Calculated properties

| Formula | Symmetry | System | Functional | Remark | Result | experiment |
|---|---|---|---|---|---|---|
| hexagonal KScO$_2$ | P6$_3$/mmc, hexagonal | (11-20) surface plane, 8.0 Å film | HSE12 | - | calculated E$_g$ (direct) 3.695 eV | - |
| Cs2Al2P2S | C2/m | (010) surface, 4.0 Å film | r²SCAN | - | calculated E$_g$ (direct) 2.188 eV | - |
| orthorhombic MgCdZnTe$_3$ | Imm2, orthorhombic | (010) surface plane, 11.2 Å film | optB86b-vdW | - | calculated E$_g$ (direct) 1.622 eV | - |
| monoclinic Bi$_2$O$_2$Se (bismuth oxyselenide) | C2/c, monoclinic | (100) surface plane, 8.3 Å film | GGA-PBEsol | - | calculated E$_g$ (direct) 1.701 eV | - |
| tetragonal CdSn$_4$Te$_5$ | I4/m, tetragonal | (100) surface plane, 14.8 Å film | HSE | doubtful | calculated E$_g$ (direct) 0.831 eV | - |
| orthorhombic MgCd$_2$S$_3$ | Cmc2$_1$, orthorhombic | (010) surface plane, 7.1 Å film | HSE | - | calculated E$_g$ (direct) 3.143 eV | - |
| monoclinic RhSnTe | P2$_1$/c, monoclinic | - | HSE | - | calculated E$_g$ (direct) 0.666 eV; hole effective mass m$_h$* harmonically averaged over directions 0.230 m_0 | - |
| anticotunnite lithia | - | (010) surface plane, 4.6 Å film | HSE12s | - | calculated E$_g$ (direct) 3.789 eV | - |
| rhombohedral BaSrTe$_2$ | R-3m, rhombohedral | - | HSE03 | - | calculated E$_g$ (direct) 2.759 eV | - |
| rhombohedral Sb$_2$S$_2$Te | R3m, rhombohedral | - | HISS | - | calculated E$_g$ (direct) 1.121 eV; hole effective mass m$_h$* harmonically averaged over directions 0.793 m_0 | - |
| orthorhombic MgZn$_4$O$_5$ | Immm, orthorhombic | (010) surface plane, 8.5 Å film | HSE | - | calculated E$_g$ (direct) 2.838 eV | Zn0.8Mg0.2O (alloy, Fm-3m): smallest direct gap = 4.73 eV (film, abstract says band gap) |
| Ba$_2$Cu$_2$O$_3$ | - | thin film exposing the (100) face, about 13 Å thick (on the ordered crystal's own axes), with Ca for the outermost Ba | HISS | - | calculated E$_g$ (direct) 3.601 eV | - |
| triclinic Mo$_2$RuTe$_4$ | P-1, triclinic | - | r²SCAN | - | calculated E$_g$ (direct) 0.244 eV | - |
| rhombohedral PbSnTe$_2$ | R3m, rhombohedral | (11-20) surface plane, 4.4 Å film | HSE | - | calculated E$_g$ (direct) 1.308 eV | - |
| triclinic Ag$_2$PdSnF$_8$ | P-1, triclinic | - | vdW-DF2 | - | calculated E$_g$ (direct) 0.948 eV | - |
| tetragonal Fr$_4$TlBr$_5$ | I4, tetragonal | (110) surface plane, 16.0 Å film | GGA-PBEsol | - | calculated E$_g$ (direct) 3.760 eV | - |
| rhombohedral GeSe (germanium monoselenide) | R-3m, rhombohedral | two-dimensional (2D) nanosheet, 1 layer | r2SCAN+rVV10 | - | calculated E$_g$ (direct) 2.838 eV | GeSe (Pnma): smallest direct gap = 1.52 eV (nanostructure, 4 layers, diffuse reflectance) |
| monoclinic Sr$_2$ZrSnO$_6$ | P2$_1$/c, monoclinic | - | HSE | - | calculated E$_g$ (direct) 6.064 eV | - |
| tetragonal In$_2$Ga$_2$AlAs$_5$ | I-4m2, tetragonal | (100) surface plane, 6.2 Å film | LDA | - | calculated E$_g$ (direct) 0.719 eV | - |
| K$_2$CdGeSe$_4$ | - | thin film exposing the (100) face, about 8 Å thick (on the ordered crystal's own axes), with S for the outermost Se | HSE | - | calculated E$_g$ (direct) 2.784 eV | - |
| antifluorite dipotassium polonide | - | (111) surface plane, 14.3 Å film | HSE | - | calculated E$_g$ (direct) 2.358 eV | - |
| InSbO3 | R3m | (11-20) surface, 11.9 Å film | HSE | doubtful: the cells may differ in a second way, such as a distortion that only some of them made, so their differences needn't come from the stated change | calculated E$_g$ (direct) 4.185 eV | - |
| monoclinic Mo$_3$S$_2$SeTe$_3$ | Cm, monoclinic | - | HSE | - | calculated E$_g$ (direct) 1.702 eV | - |
| monoclinic Cd$_3$HgSeTe$_3$ | Cm, monoclinic | (010) surface plane, 6.8 Å film | HSE | - | calculated E$_g$ (direct) 1.944 eV | - |
| monoclinic K$_3$LaF$_6$ | C2/m, monoclinic | (010) surface plane, 6.7 Å film | HISS+SOC | - | calculated E$_g$ (direct) 8.082 eV | - |
| KAuCl2 | C2/m | (100) surface, 16.3 Å film | HSE | - | calculated E$_g$ (direct) 5.164 eV | - |
| CoTeI | P21/m | - | r2SCAN+rVV10 | - | calculated E$_g$ (direct) 0.783 eV | - |
| CdI2 | R-3m | sheet, 2 layers | HISS | - | calculated E$_g$ (direct) 3.909 eV; hole effective mass m$_h$* harmonically averaged over directions 0.565 m_0 | CdI2 (P63mc): smallest direct gap = 3.8 eV (at an unstated temperature, by optical reflectivity, on a single crystal) |
| trigonal Ba$_2$Zn$_2$O$_2$SeTe | P3m1, trigonal | (11-20) surface plane, 8.4 Å film | HISS+SOC | - | calculated E$_g$ (direct) 3.191 eV | - |
| monoclinic Zr$_2$N$_2$O | C2/m, monoclinic | (010) surface plane, 4.3 Å film | HSE | - | calculated E$_g$ (direct) 3.539 eV | - |
| Ag2O3 | Fdd2 | - | HSE | - | calculated E$_g$ (direct) 1.929 eV | - |
| Li2WO4-IV | C2/c | - | r2SCAN+D3(BJ) | - | calculated E$_g$ (direct) 4.310 eV | - |